First-principles data

LDA gives SnGeSi4 (space group P3m1) a V/N of 22 Å3/atom.
rVV10 predicts that ZrSn2S2Se4 (space group P3m1) (+1.2% uniaxial strain along [0001]) has a V/N of 26 Å3/atom.
optPBE-vdW predicts that NbSi (space group P2₁3) has a V/N of 16 Å3/atom.
HSE06 predicts that Ca3InO (space group Pm-3m) has a V/N of 23 Å3/atom.
r2SCAN predicts that Lu₂ZnIn (space group P4/mmm) has a V/N of 23 Å3/atom.
WC predicts that TaCuAl (space group I4mm) has a V/N of 14 Å3/atom.
optPBE-vdW gives RbNaHgF₆ (space group P312) a V/N of 20 Å3/atom.
Measurements on RuTe2 (Pa-3) at ambient pressure find a volume of 21.75 Å³/atom (diffraction). LAK gives cubic RuTe₂ (under 2 GPa pressure) a V/N of 23 Å3/atom.